{"formula": "tetragonal MnTe", "sg": "I4̄m2, tetragonal", "expt.": "MnTe (P63/mmc): ordered moment 4.62 μB (for Mn, at 2 K, by neutron diffraction, on a single crystal)", "xc": "DFT-r2SCAN", "maximum local spin moment [Bohr magnetons]": 4.475}
{"formula": "rhombohedral I₄MgV", "sg": "R3̄m, rhombohedral", "xc": "DFT (LDA)", "maximum local spin moment [Bohr magnetons]": 2.623}
{"formula": "tetragonal GeMn₂S₄", "sg": "I4̄2m, tetragonal", "case": "on the lattice of Mn2GeSe4", "expt.": "unstrained GeMn2S4 (orthorhombic, Pnma): ordered moment 4.7 μB (for Mn, 4.2 K)", "xc": "DFT-r2SCAN", "remark": "doubtful: it relaxed to a cell whose proportions differ from the given one's by over 8%", "maximum local spin moment [Bohr magnetons]": 4.420}
{"formula": "rhombohedral NiO", "sg": "R3̄m, rhombohedral", "case": "-1% uniaxial strain along [1-100]", "expt.": "unstrained NiO (rhombohedral, R-3m): ordered moment 2 μB (for Ni, neutron diffraction)", "xc": "PBEsol+SOC", "maximum local spin moment [Bohr magnetons]": 1.257, "magnitude of the largest atomic orbital magnetic moment [Bohr magnetons]": 0.120}
{"formula": "orthorhombic CuO₃Si", "sg": "Pmma, orthorhombic", "case": "-1.5% uniaxial strain along [010]", "xc": "r2SCAN+D3(BJ)", "remark": "not the ground state", "maximum local spin moment [Bohr magnetons]": 0.721, "E(ε) − E(0) [meV atom⁻¹]": 2.924, "uniaxial normal stress (compression negative) [GPa]": -5.559}
{"formula": "orthorhombic Br₄O₄Sc₃V", "sg": "Fmm2, orthorhombic", "case": "at 6 GPa", "xc": "r2SCAN+D3(BJ)", "maximum local spin moment [Bohr magnetons]": 1.612}
{"formula": "rhombohedral Mo₂O₆TiV", "sg": "R3, rhombohedral", "xc": "DFT-HSE06", "remark": "doubtful", "maximum local spin moment [Bohr magnetons]": 2.256}
{"formula": "cubic F₆MnSn", "sg": "Fm3̄m, cubic", "xc": "PBEsol+U", "remark": "not the ground state", "maximum local spin moment [Bohr magnetons]": 4.599}